First-principles data

Y4Zn2MgAl (P4/mmm), 1 + 1 superlattice | r²SCAN | density of states within about 0.4 eV of the Fermi energy 0.686 states/eV per atom
CeCuSi (P63/mmc) | HSE06 | net spin moment 0.34 Bohr magnetons per atom; vs measured: saturation moment per atom = 0.4 μB (powder, 4.2 K, magnetization to 35 T extrapolated to zero field)
ordered Mg0.5Cd0.5Te (C2/m) | r²SCAN | average distance from Te to its 6 nearest neighbors 3.012 Å
Pt3PdCoNiGe6 (Pm) | r²SCAN | average distance from Ge to its 6 nearest neighbors 2.552 Å
Sc8FeRuCo2 (P422), 1 + 1 superlattice | PBEsol | density of states within about 0.4 eV of the Fermi energy 1.070 states/eV per atom
MgZnC (P4/mmm), m/n superlattice, m = 4, n = 4 | PBEsol | V/N 12.2 Å³ per atom
CsAg2I2Br (Cmcm) | PBEsol | computed Eg 2.20 eV
Ba2Mg4CoPt (C2/m), m/n superlattice, m = 2, n = 2 | r²SCAN | net spin moment 0.18 Bohr magnetons per atom